Q: What does PBEsol give for U$_{2}$Co$_{2}$Sn in P4/mbm, #127?
A: The unit cell dimension a is 7.216 angstrom, the c-axis lattice parameter is 3.343 angstrom, the ρ is 13.60 g/cc, the average nearest-neighbor distance is 2.672 angstrom and the smallest interatomic separation is 2.639 angstrom.
Experiment gives U2Co2Sn (P4/mbm) a = 7.208 Å (X-ray diffraction).

Task: estimate the HSE06 result for Pb$_{4}$SnS$_{4}$Se (010) in Cm, #8 (8.4 Å film).
Answer: ionization potential 4.86 eV

Q: What does PBEsol give for a neutral vacancy on the As sublattice (V$_{\mathrm{As}}$) in a sheet of Sb$_{2}$AsS$_{2}$ (30-atom cell)?
A: The electron work function is 3.83 eV.

Task: estimate the TASK result for TiZrCN in R3m, #160.
Answer: DOS within ~0.4 eV of E$_{F}$ 0.272 states/eV per atom

Task: estimate the optPBE-vdW result for iron diboride (10-10) in P6$_{3}$/mmc, #194 (4.8 Å film).
Answer: electron work function 4.74 eV

Q: What does HISS give for the (001) surface of BaAgVTe3 in P21/m (9.5 Å film) (remark: doubtful: it includes the strain energy of another functional's geometry)?
A: The γ$_{surf}$ is 0.38 J/m2.

Q: What does PBEsol give for In incorporated on the Sb sublattice (In$_{\mathrm{Sb}}$) in Zr$_{5}$Sb$_{3}$As in P6$_{3}$/mcm, #193 (1 in 12)?
A: The energy of substitution is 0.45 eV.

Q: What does LDA give for ZrNiSi (100) in Imm2, #44 (7.8 Å film) (remark: doubtful: it includes the strain energy of another functional's geometry)?
A: The γ$_{surf}$ is 2.59 J/m2.